Simulation summary

TPSS run on orthorhombic MgCd3O4 (magnesium cadmium oxide) (Pmmm) finished: density of states within about 0.2 eV of the Fermi level = 0.083 states/eV per atom
r2SCAN run on orthorhombic HfTiW2Si2 (hafnium titanium tungsten silicide) (Amm2) finished: calculated band gap = 0.00 eV
PBEsol run on trigonal Ag3AlGa2S6 (silver aluminum gallium sulfide) (P31m), P31m-ordered, unlike-pair fraction 67% finished: onset of strong absorption (10 per μm) = 2.046 eV, reflectance at 589 nm = 34.45 %, refractive index at 589 nm = 3.756, extinction coefficient at 589 nm = 0.550, refractive index at 193 nm = 2.335, extinction coefficient at 193 nm = 2.187
HSE06 run on rhombohedral As1 Lu2 Sb1 (R-3m) finished: calculated band gap = 0.00 eV
PBEsol run on monoclinic NiTi2S4 (nickel titanium sulfide) (C2/m) finished: density = 4.391 g/cm³, mean distance to the nearest neighbour = 2.340 Å, lattice constant a = 12.49 Å, lattice constant b = 3.342 Å, lattice constant c = 5.762 Å, β of the conventional cell = 117.2 °
PET-OMat-S (machine-learned potential) run on cubic U3ReO12 (uranium rhenium oxide) (Im-3m), +0.75% equibiaxial strain in (110) finished: energy relative to the unstrained cell = 1.188 meV/atom, mean in-plane stress, positive in tension = 1.441 GPa
PBEsol run on Sn3Zn2SeTe4 (R3m) finished: formation energy = -0.26 eV/atom
HSE06+BSE run on 3R-AgAlO2 finished: binding energy of the lowest direct exciton = 0.415 eV, energy of the lowest bright exciton = 3.928 eV, onset of strong absorption (10 per μm) = 3.699 eV, reflectance at 589 nm = 17.90 %, refractive index at 589 nm = 2.467
LAK run on cubic Mo-Pt-Ag-Al compound MoPtAgAl (F-43m) finished: density of states within about 0.2 eV of the Fermi level = 0.577 states/eV per atom, mean Fermi velocity = 2.635 10⁵ m/s, spin polarisation near the Fermi level = 81.35 %, largest spin moment on one atom = 1.594 μB
r2SCAN run on tetragonal SrIr2Si2 (strontium iridium silicide) (I4/mmm), +1.5% [100] uniaxial strain finished: lattice constant c = 10.42 Å, density = 9.742 g/cm³, mean distance to the nearest neighbour = 2.565 Å, shortest distance from Ir to its first shell of neighbours = 2.393 Å, longest distance from Ir to its first shell of neighbours = 2.420 Å, mean transverse strain = -0.447 %
r2SCAN+rVV10 run on orthorhombic C7H9N (Fdd2), at 2 gigapascals finished: volume = 7.9 Å³/atom [measured: C7H9N (Fdd2) at ambient pressure: volume = 9.48 Å³/atom (120 K, diffraction)]
rev-vdW-DF2 run on monoclinic AgCuSe6 (silver copper selenide) (C2/m), -2% equibiaxial strain in (100) finished: density of states within about 0.2 eV of the Fermi level = 0.371 states/eV per atom, energy relative to the unstrained cell = 2.886 meV/atom, mean in-plane stress, positive in tension = -0.914 GPa
MACE-MPA-0 (machine-learned potential) run on rhombohedral Nb-W-Co-Ni compound Nb4W2CoNi (R-3m) finished: elastic constant C44 = 60.57 GPa, Poisson's ratio (Hill average) = 0.361, longitudinal speed of sound in a polycrystal = 5.148 km/s, transverse speed of sound in a polycrystal = 2.399 km/s, elastic Debye temperature = 319.9 K
rVV10 run on C28H16N2 (C2/c), at 3 GPa finished: calculated smallest direct gap = 1.428 eV
BEEF-vdW run on Cu4Ga4SeSTe6 (Pm) finished: density of states within about 0.4 eV of the Fermi level = 0.429 states/eV per atom
AM05 run on Cd2SeS (Pmc21) finished: volume = 26.7 Å³/atom